DFT results

compound; symmetry; system; experimental value; theory; remark; result
BaAu3Si; I4mm, tetragonal; Pt_Au (9-fold site), substitution level 1/15; -; MS1; -; average DOS within approximately ±0.4 eV of the Fermi level 0.405 states/eV per atom
Nb3W3Mo2; Immm, orthorhombic; Nb_W^{0} (next to 4 Mo, 2 Nb and 2 W), 32-atom supercell; -; HSE06 hybrid DFT; -; average DOS within approximately ±0.4 eV of the Fermi level 0.471 states/eV per atom
Mg2LaSi2; I4/mmm, tetragonal; -; -; HSE06 hybrid DFT; -; average DOS within approximately ±0.4 eV of the Fermi level 0.362 states/eV per atom
AuCu6Sn5; Pm, monoclinic; In_Sn (site 4 of 5), substitution level 1/10; -; DFT (PBEsol); -; average DOS within approximately ±0.4 eV of the Fermi level 0.361 states/eV per atom
ZrMoCN; P3, trigonal; Sn_Zr (3-fold site), substitution level 1/9; -; DFT (PBEsol); -; average DOS within approximately ±0.4 eV of the Fermi level 0.418 states/eV per atom
Hf2IrAl8; P4/mmm, tetragonal; O_i^{0}, 33-atom supercell; -; r2SCAN meta-GGA; -; average DOS within approximately ±0.4 eV of the Fermi level 0.327 states/eV per atom
MgPt2Zn2Ga2; R-3m; Ni substituting for Pt, 1 in 8; -; optB88-vdW; -; average DOS within approximately ±0.4 eV of the Fermi level 0.271 states/eV per atom
Re8CrFeSi6; I-42m, tetragonal; -; -; r2SCAN meta-GGA; -; "average DOS within approximately ±0.4 eV of the Fermi level 0.629 states/eV per atom; electron spin polarization in an energy window around EF -5.91 %; maximum local spin moment 2.278 μB; Re4CrSi3–Re4FeSi3 mixing energy (I4/mcm endmembers as reference) -3.342 meV per atom"
Sc6PtSn2; P31m, trigonal; Va_Sc^{0} (14-fold site), 27-atom supercell; -; DFT (PBEsol); -; average DOS within approximately ±0.4 eV of the Fermi level 1.152 states/eV per atom
YPdGa2; Cmcm; Cd substituting for Ga, 1 in 16; -; DFT (PBEsol); -; average DOS within approximately ±0.4 eV of the Fermi level 0.454 states/eV per atom
Nb5B2As; Fmmm, orthorhombic; B_i^{0}, 32-atom supercell; -; rev-vdW-DF2; -; average DOS within approximately ±0.4 eV of the Fermi level 0.367 states/eV per atom
NbWMo2Co12; Imm2, orthorhombic; Va_Co^{0} (site 2 of 6), 32-atom supercell; -; r2SCAN meta-GGA; doubtful; "average DOS within approximately ±0.4 eV of the Fermi level 0.689 states/eV per atom; electron spin polarization in an energy window around EF -6.72 %; net magnetic moment of the simulation cell (spin only) 11.42 μB; maximum local spin moment 1.238 μB"
MnIr4; I4/m, tetragonal; -; -; DFT-LDA; not the ground state; "average DOS within approximately ±0.4 eV of the Fermi level 1.069 states/eV per atom; electron spin polarization in an energy window around EF 12.24 %; maximum local spin moment 2.205 μB"
ScFeGe; P4/nmm; -; ScFeGe (P-62m): ordered moment 0.53 μB (for Fe, at 4 K, by neutron diffraction, on a single crystal); HSE06 hybrid DFT; -; "average DOS within approximately ±0.4 eV of the Fermi level 0.330 states/eV per atom; electron spin polarization in an energy window around EF -50.27 %; maximum local spin moment 3.169 μB"
La4Ga3Tl; Pmm2, orthorhombic; -; -; DFT (PBEsol); -; average DOS within approximately ±0.4 eV of the Fermi level 1.130 states/eV per atom
BaLa4FeCu4O13; P4/m, tetragonal; Va_O^{0} (next to 1 Cu and 1 Fe), 46-atom supercell; -; DFT (PBEsol); -; "average DOS within approximately ±0.4 eV of the Fermi level 0.282 states/eV per atom; electron spin polarization in an energy window around EF -27.63 %; maximum local spin moment 2.990 μB"